Within DFT-HSE06, Al<sub>8</sub>PAs<sub>3</sub>Sb<sub>4</sub> (R3m) is found to have a theoretical direct gap E<sub>g</sub>,dir of 1.090 eV.
Within DFT-r2SCAN, K<sub>2</sub>CaCdSb<sub>2</sub> (P-4m2) (+1.2% [100] uniaxial strain) is found to have a theoretical direct gap E<sub>g</sub>,dir of 1.081 eV.
Measurements on Al0.25In0.75P (alloy, P63mc) find a band gap of 2.05 eV (nanostructure, 300 K, cathodoluminescence). ordered Al<sub>0.25</sub>In<sub>0.75</sub>P (P-43m) (uniaxially strained by -3% along [111], zero transverse strain) was studied in PBE0, where its theoretical direct gap E<sub>g</sub>,dir equals 2.756 eV.
Within DFT-PBEsol, SbAsN<sub>6</sub> (R3) (+0.5% [11-20] uniaxial strain) is found to have a theoretical direct gap E<sub>g</sub>,dir of 0.811 eV.
LaBiO4 (I41/a) was studied in DFT-PBEsol, where its theoretical direct gap E<sub>g</sub>,dir equals 1.177 eV.
Within rev-vdW-DF2, Ge<sub>3</sub>S<sub>5</sub>Se (Cm) is found to have a theoretical direct gap E<sub>g</sub>,dir of 0.276 eV.
CaZn2P2 (P-3m1) (+1.5% biaxial strain in the (0001) plane) was studied in PBEsol+D3(BJ), where its theoretical direct gap E<sub>g</sub>,dir equals 0.773 eV.
Within DFT-HSE06, YScInN3 (P3m1) (-3% biaxial strain in the (0001) plane, other dimensions held) is found to have a theoretical direct gap E<sub>g</sub>,dir of 2.961 eV.
In<sub>2</sub>SbGaAlAs<sub>5</sub> (Cm) (+4.5% [001] uniaxial strain) was studied in DFT-PBEsol (remark: doubtful: the gap is so narrow that the bands may be crossed or inverted), where its theoretical direct gap E<sub>g</sub>,dir equals 0.711 eV.
Within HSE12, AlAsO<sub>4</sub> (aluminium arsenate) (Cmmm) is found to have a theoretical direct gap E<sub>g</sub>,dir of 4.094 eV.
Within HSE06+D3, TiSe<sub>2</sub>I<sub>2</sub> (C2/m) is found to have a theoretical direct gap E<sub>g</sub>,dir of 1.715 eV.
BaPb<sub>2</sub>O<sub>3</sub> (Immm) was studied in DFT-r2SCAN, where its theoretical direct gap E<sub>g</sub>,dir equals 1.306 eV.
Within optB86b-vdW, KSr<sub>2</sub>O<sub>6</sub>I (R-3) is found to have a theoretical direct gap E<sub>g</sub>,dir of 3.267 eV.
Cs2PbBr4 (C2/m) (-2% biaxial strain in the (010) plane) was studied in DFT-HSE06, where its theoretical direct gap E<sub>g</sub>,dir equals 3.826 eV.
Ba2Cd4P2SbAs (I4mm) was studied in DD-PBE0, where its theoretical direct gap E<sub>g</sub>,dir equals 0.790 eV.
Tl<sub>2</sub>Ga<sub>2</sub>Se<sub>3</sub>Te (R3m) (+1.6% equibiaxial strain in (0001)) was studied in rVV10 (remark: doubtful: the gap is so narrow that the bands may be crossed or inverted), where its theoretical direct gap E<sub>g</sub>,dir equals 0.238 eV.
ordered In<sub>0.25</sub>Al<sub>0.75</sub>P (Pmm2) (constrained to the InAl<sub>3</sub>As<sub>4</sub> lattice) was studied in r²SCAN+D3(BJ), where its theoretical direct gap E<sub>g</sub>,dir equals 1.989 eV.
SbB3O6 (C2) was studied in DFT-HSE06, where its theoretical direct gap E<sub>g</sub>,dir equals 5.816 eV.
scheelite-type bismuth(III) arsenate was studied in r²SCAN+D3(BJ)-ATM, where its theoretical direct gap E<sub>g</sub>,dir equals 3.725 eV.
Within DFT-HSE06, RbNa5P2 (P3m1) is found to have a theoretical direct gap E<sub>g</sub>,dir of 0.623 eV and a harmonic mean of the directional hole effective masses of 0.886 mₑ.
Rb<sub>2</sub>AuAs (Cmcm) was studied in RS-DDH, where its theoretical direct gap E<sub>g</sub>,dir equals 1.907 eV.
ordered Mg<sub>0.8</sub>Zn<sub>0.2</sub>O (Immm) (-3% equibiaxial strain in (010)) was studied in DFT-HSE06, where its theoretical direct gap E<sub>g</sub>,dir equals 5.741 eV.
Within PBEsol0+SOC, Au<sub>4</sub>Zr<sub>2</sub>Se<sub>3</sub>S<sub>3</sub> (Cm) is found to have a theoretical direct gap E<sub>g</sub>,dir of 1.824 eV.
Rb<sub>2</sub>LiLuF<sub>6</sub> (Fm-3m) (constrained to the Rb<sub>2</sub>LiScF<sub>6</sub> lattice) was studied in DFT (LDA), where its theoretical direct gap E<sub>g</sub>,dir equals 6.560 eV.
Sn<sub>2</sub>Pt<sub>2</sub>S<sub>7</sub>Te (Cm) ([001]–[010] shear strain: +5.4%) was studied in HSEsol, where its theoretical direct gap E<sub>g</sub>,dir equals 1.319 eV.
Within HSEsol, ordered Sr<sub>0.5</sub>Ca<sub>0.5</sub>O (I4<sub>1</sub>/amd) (uniaxially strained by +3% along [110], zero transverse strain) is found to have a theoretical direct gap E<sub>g</sub>,dir of 4.856 eV.
Bi<sub>4</sub>S<sub>3</sub>O<sub>4</sub> (Amm2) was studied in HSE12+SOC, where its theoretical direct gap E<sub>g</sub>,dir equals 1.874 eV.
CaZn<sub>2</sub>SSe<sub>2</sub> (I-4m2) was studied in DFT-HSE06, where its theoretical direct gap E<sub>g</sub>,dir equals 2.813 eV.
ReNCl4 (I4) (at 2 GPa) was studied in DFT (LDA), where its theoretical direct gap E<sub>g</sub>,dir equals 0.733 eV.
Cs2Rb2K3NaS4 (Fmm2) was studied in HSEsol, where its theoretical direct gap E<sub>g</sub>,dir equals 3.091 eV.
CaGa<sub>2</sub>SiN<sub>4</sub> (I-42m) was studied in r²SCAN-L, where its theoretical direct gap E<sub>g</sub>,dir equals 2.290 eV.
Within DD-r²SCANH, Mg2Cd3Se5 (I-4m2) (+1% biaxial strain in the (001) plane, other dimensions held) is found to have a theoretical direct gap E<sub>g</sub>,dir of 2.738 eV.